Calculated properties

Crystal & Symmetry & System & experimental value & Functional & Mean atomic volume [Å³/atom] \\
\hline
C7H13Cl2N & P212121 & at 0.5 GPa & C7H13Cl2N (P212121) at ambient pressure: volume = 9.96 Å³/atom (293 K, diffraction) & r2SCAN+D3(BJ) & 8.8 \\
PtNi$_2$Ti & P4/mmm & -1.5% biaxial strain in the (001) plane & - & N12 & 12.3 \\
stannite HgCu$_2$GeS$_4$ & I-42m & - & volume = 19.84 Å³/atom (diffraction) & PET-MAD-S 1.6 (machine-learned potential) & 19.9 \\
AuMo$_4$ & Fmmm & - & - & EAM (force field) & 16.0 \\
C10H10O4S2 & P-1 & - & volume = 10.29 Å³/atom (296 K, diffraction) & HSE06+D3 & 10.0 \\
Al$_3$Co$_2$Fe & I4/mmm & I4/mmm order with 67% unlike pairs & - & r²SCAN & 11.3 \\
Nb$_2$ScLuSi$_2$ & Ima2 & - & - & r²SCAN & 19.1 \\
La$_2$SiO$_5$ & C2/c & +1.5% biaxial strain in the (001) plane & - & PBEsol & 16.4 \\